DFT results

KNaNb2S6 (Cm) was studied in r2SCAN, where its cell volume per atom equals 23.2 Å³ per atom.

Within r2SCAN, a vanadium atom occupying a Mo lattice site (next to 4 S and 2 Te) in a sheet of Mo<sub>2</sub>S<sub>3</sub>Te (1 in 12) (remark: doubtful) is found to have an ionization energy of 6.06 eV.

A neutral Co antisite on the Ir site in Hf<sub>4</sub>IrCo<sub>3</sub> (No. 166) (32-atom cell, from the pure elements) was studied in SevenNet-0 (machine-learned potential), where its E<sub>form</sub> equals 1.11 eV.

Within MACE-MPA-0 (machine-learned potential), Y<sub>10</sub>Ga<sub>3</sub>As<sub>3</sub> (No. 189) is found to have a VRH shear modulus G of 38.48 GPa, a polycrystalline Young's modulus (Hill) of 95.34 GPa, an elastic tensor component C<sub>11</sub> of 124.4 GPa, an elastic tensor component C<sub>12</sub> of 48.04 GPa, an elastic tensor component C<sub>13</sub> of 28.84 GPa and an elastic tensor component C<sub>33</sub> of 96.53 GPa.

A C atom occupying an O lattice site in Ba<sub>2</sub>ScZrO<sub>6</sub> (No. 225) (1 in 18) was studied in HSE06, where its near-Fermi-level density of states (DOS, window half-width ≈ 0.4 eV) equals 0.063 states/eV per atom.

Within HSE06+D3(BJ), Nb<sub>2</sub>AgF<sub>12</sub> (No. 2) is found to have a computed electronic band gap of 0.00 eV.

Within MS1, a neutral S antisite on the Se site in NbSnS<sub>2</sub>Se<sub>2</sub> (No. 164) (24-atom cell, from the pure elements) (remark: doubtful: it includes the strain energy of another functional's geometry) is found to have an E<sub>form</sub> of -0.28 eV.

Within r2SCAN, the (0001) surface plane of Mg<sub>4</sub>NiCu<sub>2</sub> (No. 166) (21.0 Å film) is found to have a near-Fermi-level density of states (DOS, window half-width ≈ 0.2 eV) of 0.418 states/eV per atom.

MgGa<sub>2</sub>Se<sub>2</sub>Te<sub>2</sub> (No. 1) was studied in r2SCAN, where its average electron effective mass equals 0.20 m₀.

Mg<sub>3</sub>La<sub>3</sub>Au<sub>2</sub>In (No. 189) was studied in MACE-MPA-0 (machine-learned potential), where its cell volume per atom equals 26.3 Å³ per atom.

Within r2SCAN, aluminum diboride (No. 191) is found to have a lattice parameter a of 2.994 Å and a lattice parameter c of 3.259 Å. As measured, AlB2 (P6/mmm) has a = 3.005, c = 3.25 Å (hexagonal).

Within r2SCAN+rVV10, the neutral H vacancy in hexacyanocobaltic acid (No. 162) (32-atom cell) is found to have a total spin moment m<sub>s</sub> of the cell of 1 μB and a largest on-site spin moment of 0.227 μB.

Pt<sub>2</sub>CoNiGa<sub>2</sub> (No. 2) was studied in PBEsol, where its near-Fermi-level density of states (DOS, window half-width ≈ 0.4 eV) equals 0.668 states/eV per atom, its spin polarization P close to the Fermi level equals -43.03 %, its largest on-site spin moment equals 1.254 μB and its mixing enthalpy with respect to C2/m PtNiGa and C2/m PtCoGa equals 6.196 meV atom⁻¹.

Ta<sub>5</sub>VFeIr (No. 25) was studied in PBEsol, where its near-Fermi-level density of states (DOS, window half-width ≈ 0.4 eV) equals 0.695 states/eV per atom, its VRH shear modulus G equals 116.9 GPa, its polycrystalline Young's modulus (Hill) equals 302.5 GPa, its ω<sub>max</sub>(Γ) of the simulation cell equals 323.3 cm-1, its mixing enthalpy with respect to Pm-3 V<sub>6</sub>FeIr and Pm-3 Ta<sub>6</sub>FeIr equals 27.99 meV atom⁻¹ and its Poisson's ratio ν<sub>H</sub> in the Hill approximation equals 0.294.

Within PBEsol, the (110) surface plane of Y<sub>3</sub>Rh<sub>2</sub>In (No. 123) (7.2 Å film) is found to have a work function of 3.54 eV.

Y<sub>3</sub>Ru<sub>2</sub>Zn (No. 123) was studied in PBEsol, where its bulk modulus B<sub>0</sub> equals 94 GPa.

The (11-20) surface plane of CsMnBiCl<sub>6</sub> (No. 149) (10.2 Å film) was studied in HSE06, where its largest on-site spin moment equals 4.589 μB.

Within SG4, a neutral H interstitial defect in BaCo<sub>2</sub>Ga<sub>9</sub> (No. 191) (24-atom cell, from the pure elements) (remark: doubtful: it includes the strain energy of another functional's geometry) is found to have an E<sub>form</sub> of 0.36 eV.

Within MACE-MPA-0 (machine-learned potential), the (100) surface plane of LaCoBN (No. 129) (12.9 Å film) is found to have a surface energy per unit area of 1.72 J/m².

Within r2SCAN, a neutral Ta antisite on the Ti site in Ti<sub>2</sub>TaSn (No. 123) (32-atom cell) is found to have a near-Fermi-level density of states (DOS, window half-width ≈ 0.4 eV) of 0.727 states/eV per atom.

The (010) surface plane of Hg<sub>2</sub>InSe (No. 12) (10.2 Å film) was studied in r2SCAN (remark: doubtful: it includes the strain energy of another functional's geometry), where its surface energy per unit area equals 0.31 J/m².

A Cr atom occupying a Cd lattice site in cadmium cyanamide (No. 166) (1 in 8) was studied in LDA, where its total spin moment m<sub>s</sub> of the cell equals 4 μB and its largest on-site spin moment equals 3.469 μB.

Within HSE06, LaNiGe3 (I4mm) is found to have a computed electronic band gap of 0.00 eV.

A Cd atom occupying a Pd lattice site (15-fold site) in CaPd<sub>12</sub> (No. 191) (2.78% Cd) was studied in optB86b-vdW, where its near-Fermi-level density of states (DOS, window half-width ≈ 0.4 eV) equals 1.371 states/eV per atom.

HgB2SnO6 (R-3) was studied in r2SCAN, where its lattice parameter a equals 4.909 Å, its lattice parameter c equals 15.96 Å, its crystal density equals 6.534 g cm⁻³, its average nearest-neighbor distance ⟨d<sub>NN</sub>⟩ equals 1.548 Å and its B–neighbour distance averaged over the 3 closest atoms equals 1.378 Å.

Within MACE-MPA-0 (machine-learned potential), Hf<sub>3</sub>TiPd<sub>2</sub> (No. 99) (remark: without LO-TO splitting) is found to have a top zone-centre optical mode of 233 cm-1.

A neutral Os interstitial in NbOsSb (F-43m) (24-atom cell) was studied in MS1 (remark: doubtful: the moment doesn't fit the electron count, so bands are partly filled on this k-mesh), where its total spin moment m<sub>s</sub> of the cell equals 1.778 μB and its largest on-site spin moment equals 0.191 μB.

In<sub>6</sub>CP<sub>2</sub> (No. 2) was studied in r2SCAN, where its cell volume per atom equals 21.6 Å³ per atom.

Cu4Ge2SeSTe4 (Cm) was studied in optPBE-vdW (remark: doubtful: it includes the strain energy of another functional's geometry), where its mixing enthalpy with respect to Imm2 Cu<sub>2</sub>GeSeTe<sub>2</sub> and Imm2 Cu<sub>2</sub>GeSTe<sub>2</sub> equals 1.192 meV atom⁻¹.

Within PBEsol+DMFT, Cs<sub>2</sub>P<sub>2</sub>MnSe<sub>6</sub> (No. 14) is found to have a largest paramagnetic-state d-shell local moment at long times of 4.814 μB and a largest instantaneous d-electron local moment of 4.833 μB.

Within r2SCAN+D3(BJ), In<sub>2</sub>PSb (No. 122) is found to have a hole effective mass (harmonic mean over directions) of 0.093 m₀.

The (100) surface of SrZn2P2 (I4/mmm) (11.7 Å film) was studied in HSE06, where its computed electronic band gap equals 0.69 eV. Experiment gives bulk SrZn2P2 (P-3m1) a band gap of 1.7 eV (powder, diffuse reflectance).